DFT results

Calculations on Ba₂SiTe₄ (space group P2₁/m) with HSE06 yield a calculated minimum direct band gap of 1.83 eV.

With HSE06, we obtain for lithium lutetium iodide (Li₃LuI₆) (space group C2) a calculated minimum direct band gap of 4.40 eV.

Calculations on CuPO4 (space group C2/c) with r2SCAN+rVV10 yield a calculated minimum direct band gap of 0.99 eV.

Calculations on monoclinic cadmium orthotellurate with HSE06 yield a calculated minimum direct band gap of 2.38 eV.

Calculations on niobium rhenium oxide (NbReO₆) (space group R3) with HSE06 yield a calculated minimum direct band gap of 3.23 eV.

Calculations on ZnIn₂S₄ (zinc indium sulfide) (space group P2₁/m) with HSE06 yield a calculated minimum direct band gap of 2.49 eV. In experiments on ZnIn2S4 (hexagonal, P63mc), the band gap is 2.5 eV (powder, 300 K, UV-Vis diffuse reflectance).

Calculations on AsOCl (space group P4/nmm) with HSE06 yield a calculated minimum direct band gap of 3.21 eV.

Calculations on Cs₂CuSbCl₆ (space group Fm3̄m) with HSE06 yield a calculated minimum direct band gap of 2.83 eV.

With HSE06, we obtain for ScAl₂BC₃ (space group P6₃/mmc) a calculated minimum direct band gap of 2.42 eV.

With HSE06, we obtain for Cd₃S₂F₂ (space group P4₂/nmc) a calculated minimum direct band gap of 2.20 eV.

Calculations on Hg2PCl2 (space group P21/c) with r2SCAN yield a calculated minimum direct band gap of 2.21 eV.

With HSE06, we obtain for Ba₂InO₃Cl (space group P4/nmm) a calculated minimum direct band gap of 4.10 eV.

With HSE06, we obtain for strontium zirconium oxide (Sr₃Zr₂O₇) (space group I4/mmm) a calculated minimum direct band gap of 5.03 eV.

Calculations on Sr₄SbCl₅ (space group Immm) with HSE06 yield a calculated minimum direct band gap of 2.01 eV.

Calculations on B₂SeS (space group P2/m) with rev-vdW-DF2 yield a calculated minimum direct band gap of 2.09 eV.

With HSE06, we obtain for PbHfF8 (space group Amm2) a calculated minimum direct band gap of 3.66 eV.

Calculations on Ba₃Se₄I₂ (space group C2/c) with HSE06 yield a calculated minimum direct band gap of 2.71 eV.

Calculations on HfS₂Cl₂ (space group P1̄) with HSE06+D3 yield a calculated minimum direct band gap of 2.69 eV, a theoretical density of 4.62 g/cm³ and a decomposition energy (negative if stable) of 21 meV atom⁻¹.

With r2SCAN+rVV10, we obtain for cesium sulfide (Cs₄S₇) (space group P1) a calculated minimum direct band gap of 2.03 eV.

Calculations on gallium aluminum oxide (GaAl₃O₆) (space group R3) with r2SCAN yield a calculated minimum direct band gap of 5.85 eV. Experimentally, GaAl3O6 (alloy, R-3c) has a band gap of 7.88 eV (film, XPS energy-loss onset).

Calculations on RbAl(HPO₃)₂ (space group P3̄m1) with r2SCAN yield a calculated minimum direct band gap of 5.17 eV.

With r2SCAN, we obtain for rubidium gadolinium vanadium oxide (Rb₃GdV₂O₈) (space group P3̄m1) a calculated minimum direct band gap of 3.86 eV.

Calculations on Hg3Te2Cl2 (space group I213) with r2SCAN yield a calculated minimum direct band gap of 2.36 eV. In the lab, it shows a smallest direct gap of 2.82 eV (295 K, absorption edge).

Calculations on ScWN3 (space group R-3) with HSE06 yield a calculated minimum direct band gap of 2.91 eV.